| Compound | Symmetry | Case | experiment | Functional | Theoretical band gap [eV] |
|---|---|---|---|---|---|
| RuTiSrBaO6 | No. 216 | - | - | HSE06 | 0.00 |
| Zr3FeCu | C2/m | (100) surface, 11.8 Å film | - | PBEsol | 0.00 |
| GdNi4Si | Cmmm | - | - | HSE06 | 0.00 |
| iron thallium sulfide Fe2TlS2 | No. 139 | (100) surface, 3.6 Å thick film | - | HSE06 | 0.00 |
| intermetallic PdZn3 | No. 139 | (100) surface, 7.4 Å thick film | - | LDA | 0.00 |
| intermetallic VMo3 | No. 71 | (010) surface, 4.4 Å thick film | - | HSE12s | 0.00 |
| La3RhAl3Ge2 | P-62m | - | - | HISS | 0.00 |
| intermetallic Ti2Bi | No. 139 | (100) surface, 10.2 Å thick film | - | PBEsol | 0.00 |
| intermetallic Au2Sn3 | No. 167 | (10-11) surface, 5.9 Å thick film | - | HSEsol+SOC | 0.00 |
| manganese hafnium antimonide MnHfSb2 | No. 164 | (10-10) surface, 10.3 Å thick film | - | BLYP | 0.00 |
| Cr4AgZnTe8 | F-43m | - | - | HSE06 | 0.00 |
| ordered ZnS0.2Te0.8 | No. 44 | - | - | r2SCAN | 1.47 |
| vanadium gallium germanide V4GaGe | No. 123 | - | - | PBEsol+DMFT | 0.00 |
| ordered Mg0.25Zn0.5Cd0.25O | No. 47 | - | - | HSE03 | 2.02 |
| intermetallic Sr3Mg2Cd2La | No. 107 | - | - | vdW-DF-cx | 0.00 |
| intermetallic LaYAg2 | No. 123 | - | - | HSE06 | 0.00 |
| intermetallic FeNiZn2 | No. 123 | (110) surface, 7.4 Å thick film | - | LDA | 0.00 |
| BaSrBi2Cu2S6 | Amm2 | - | - | PBEsol | 1.58 |
| In2Te | Cmcm | (100) surface, 8.7 Å film | - | HSE12s | 0.00 |
| GaKPo2 | No. 140 | (101) surface, 8.2 Å thick film | - | HSE06 | 1.70 |
| U2Rh2In | P4/mbm | (100) surface, 11.3 Å film | bulk U2Rh2In (P4/mbm): band gap 0 eV (a metal, no gap) | BEEF-vdW | 0.00 |
| bismuth niobium oxide BiNbO4 | No. 15 | (010) surface, 11.2 Å thick film | bulk BiNbO4 (phase not stated): band gap 3.5 eV | MS1 | 2.97 |
| gadolinium fluoride GdF3 | No. 62 | (100) surface, 9.8 Å thick film | GdF3 (Pnma): band gap 11.0 eV (film) | HSE06 | 7.44 |
| vanadium iridium carbide V2IrC | No. 194 | (11-20) surface, 4.2 Å thick film | - | vdW-DF-C09 | 0.00 |